First-principles data

crystal & symmetry & case & theory & result & expt. \\
\hline
Ga2InBAs4 & Pm & +1.2% biaxial strain in the (001) plane & PBEsol & volume 21.8 Å³/atom & - \\
trigonal Sn$_{3}$SiS$_{4}$Se$_{4}$ & P-3m1 & - & PET-OMAD-S+D3(BJ) (machine-learned potential) & volume 21.1 Å³/atom & - \\
tetragonal Mg$_{2}$Ni & I4/mcm & - & MACE-MPA-0 (machine-learned potential) & lowest optical phonon at the zone centre (negative if imaginary) 50.84 cm⁻¹ & - \\
tetragonal AgInS$_{2}$ & I4/mcm & - & r²SCAN & volume 21.1 Å³/atom & AgInS2 (R-3m): volume 19.76 Å³/atom (diffraction) \\